Computed values

Within SG4, tetradymite-type Bi2Te2Se (R-3m) is found to have a theoretical max. energy gap near E_F of 0.235 eV and a theoretical HOMO-LUMO gap of 0.235 eV. In the lab, Bi2Te2Se (R-3m) shows a band gap of 0.3 eV (kawazulite, rhombohedral tetradymite-type, single crystal, 295 K, infrared reflectance with Kramers-Kronig analysis).

Within DFT-PBEsol, the point defect Te_Ti (site 1 of 2) in La4Ti3O12 (R-3, no. 148) (1 out of 6) (remark: doubtful) is found to have a theoretical max. energy gap near E_F of 1.431 eV. In experiments on undoped La4Ti3O12 (R-3), the band gap is 3.95 eV (powder, diffuse reflectance onset).

Within DFT-HSE06, TeO2 (C2/c, no. 15) is found to have a theoretical max. energy gap near E_F of 3.757 eV and a theoretical HOMO-LUMO gap of 3.757 eV. Experiment gives TeO2 (P41212) an optical gap of 3.5 eV.

The point defect Cl_Te in Cd3ZnS3Te (R3m, no. 160) (1 out of 4) was studied in DFT-HSE06, where its theoretical max. energy gap near E_F equals 1.576 eV and its theoretical HOMO-LUMO gap equals 0.000 eV.

Within DFT-HSE06, the point defect Al_In (site 4 of 4) in CdIn4P4S (R3m, no. 160) (1 out of 16) is found to have a theoretical max. energy gap near E_F of 1.386 eV and a theoretical HOMO-LUMO gap of 1.386 eV.

WSe2 (P-6m2) was studied in DFT (LDA), where its theoretical max. energy gap near E_F equals 1.013 eV and its theoretical HOMO-LUMO gap equals 1.013 eV. Experiment gives WSe2 (P-6m2) an optical gap of 1.65 eV (film, 1 layer, A exciton absorption peak).

Within DFT-HSE06, the neutral point defect Tl_Br (next to 1 In, 2 Rb and 3 Tl) in RbTl2InBr4 (P2/m, no. 10) (cell size N_atoms = 32) (remark: doubtful) is found to have a theoretical max. energy gap near E_F of 1.295 eV, a total spin magnetic moment of the cell of 2 Bohr magnetons and a maximum site-projected spin moment of 0.488 Bohr magnetons.

Within DFT-PBEsol, the neutral point defect Zn_S in Zn4SSe2Te (I-4, no. 82) (cell size N_atoms = 32) (remark: doubtful: the moment doesn't fit the electron count, so bands are partly filled on this k-mesh) is found to have a theoretical max. energy gap near E_F of 0.850 eV and a theoretical HOMO-LUMO gap of 0.000 eV.

Within r2SCANh, the neutral point defect V_O (site 3 of 4) in alpha-KLuW2O8 (cell size N_atoms = 48) is found to have a theoretical max. energy gap near E_F of 3.619 eV and a theoretical HOMO-LUMO gap of 0.982 eV.

Within optPBE-vdW, Bi substituting for In in InS (Pnnm) (1 in 16) is found to have a theoretical max. energy gap near E_F of 0.425 eV and a theoretical HOMO-LUMO gap of 0.425 eV. Experiment gives undoped InS (β, orthorhombic, Pnnm) a band gap of 2.07 eV (indirect).

The point defect Se_Li in ilmenite-type LiNbO3 (1 out of 8) was studied in DFT-PBEsol, where its theoretical max. energy gap near E_F equals 2.028 eV and its theoretical HOMO-LUMO gap equals 0.000 eV. In experiments on undoped LiNbO3 (R3c), the optical gap is 3.81 eV (optical absorption).

Within HSE12, the neutral point defect As_Sb in In3GaAs3Sb (Pmm2, no. 25) (cell size N_atoms = 32) is found to have a theoretical max. energy gap near E_F of 0.477 eV and a theoretical HOMO-LUMO gap of 0.477 eV.

The neutral point defect V_P (site 3 of 3) in Ga7AlP6As2 (Cmm2, no. 35) (cell size N_atoms = 32) was studied in DFT-HSE06, where its theoretical max. energy gap near E_F equals 0.606 eV and its theoretical HOMO-LUMO gap equals 0.000 eV.

Within PBEsol0, the point defect Ca_Sc (next to 6 Cl) in Sc7NiCl12 (R-3, no. 148) (1 out of 14) (remark: doubtful) is found to have a theoretical max. energy gap near E_F of 1.846 eV and a theoretical HOMO-LUMO gap of 1.846 eV.

A vanadium atom occupying a Si lattice site in stannite Cu2ZnSiTe4 (I-42m, no. 121) (1 out of 4) was studied in DD-RSH-CAM (remark: doubtful: the moment doesn't fit the electron count, so bands are partly filled on this k-mesh), where its theoretical max. energy gap near E_F equals 0.940 eV, its theoretical HOMO-LUMO gap equals 0.000 eV, its total spin magnetic moment of the cell equals 1.5 Bohr magnetons and its maximum site-projected spin moment equals 2.113 Bohr magnetons. As measured, undoped Cu2ZnSiTe4 (stannite, I-42m) has a band gap of 1.47 eV (300 K, direct).

The neutral point defect V_Al (site 3 of 3) in ScAl2N3 (P-6m2, no. 187) (cell size N_atoms = 48) was studied in DD-r2SCANH (remark: doubtful: the moment doesn't fit the electron count, so bands are partly filled on this k-mesh), where its theoretical max. energy gap near E_F equals 2.733 eV, its theoretical HOMO-LUMO gap equals 0.000 eV, its total spin magnetic moment of the cell equals 2.5 Bohr magnetons and its maximum site-projected spin moment equals 0.465 Bohr magnetons.

Within vdW-DF-C09, perovskite KVF3 (remark: not the ground state) is found to have a theoretical max. energy gap near E_F of 0.613 eV and a theoretical HOMO-LUMO gap of 0.613 eV.

The point defect Mg_Ca in CaB2H8 (P4_2/m, no. 84) (1 out of 4) was studied in DFT (LDA), where its theoretical max. energy gap near E_F equals 4.611 eV and its theoretical HOMO-LUMO gap equals 4.611 eV.

Sb substituting for Zn in Cd2Zn2Se3Te (C2) (1 in 8) was studied in DFT-HSE06, where its theoretical max. energy gap near E_F equals 1.331 eV and its theoretical HOMO-LUMO gap equals 0.000 eV.

The point defect Mo_Pb in clausthalite (PbSe) (1 out of 16) was studied in DFT-HSE06 (remark: doubtful: the moment doesn't fit the electron count, so bands are partly filled on this k-mesh), where its theoretical max. energy gap near E_F equals 0.526 eV, its theoretical HOMO-LUMO gap equals 0.000 eV, its total spin magnetic moment of the cell equals 3 Bohr magnetons and its maximum site-projected spin moment equals 2.427 Bohr magnetons. Measurements on undoped PbSe (Fm-3m) find a band gap of 0.27 eV (approximate).

Within DFT-PBEsol, TiSiO4 (F-43m) is found to have a theoretical max. energy gap near E_F of 4.136 eV and a theoretical HOMO-LUMO gap of 4.136 eV.

Within DFT-r2SCAN, the point defect Mn_Cd in CdCN2 (R-3m, no. 166) (x_Mn = 12.5%) is found to have a theoretical max. energy gap near E_F of 2.016 eV and a theoretical HOMO-LUMO gap of 2.016 eV.

A nanosheet of GeRhTe3 was studied in r2SCAN+D3(BJ)-ATM, where its theoretical max. energy gap near E_F equals 0.808 eV and its theoretical HOMO-LUMO gap equals 0.808 eV.

A neutral Al vacancy (site 3 of 3) in InAl5P6 (C222) (24-atom cell) was studied in DFT-PBEsol, where its theoretical max. energy gap near E_F equals 1.085 eV and its theoretical HOMO-LUMO gap equals 0.000 eV.